Fe (I4/mmm), (001)-plane biaxial strain: -0.5% | DFT (PBEsol) | theoretical VBM–CBM gap 0.00 eV; vs measured: unstrained Fe (Im-3m): band gap = 0 eV (a metal, no gap)
CdZnNI (R3m), constrained to the MgZnNI lattice | SCAN | theoretical VBM–CBM gap 0.00 eV
Rb2MnF6 (rubidium manganese fluoride) (Fm-3m), (111)-plane biaxial strain: +0.8% | r2SCAN meta-GGA | theoretical VBM–CBM gap 3.55 eV
Zr3N2O3 (Cmcm), +1% uniaxial strain parallel to [001] | PBE0@PBE | theoretical VBM–CBM gap 5.03 eV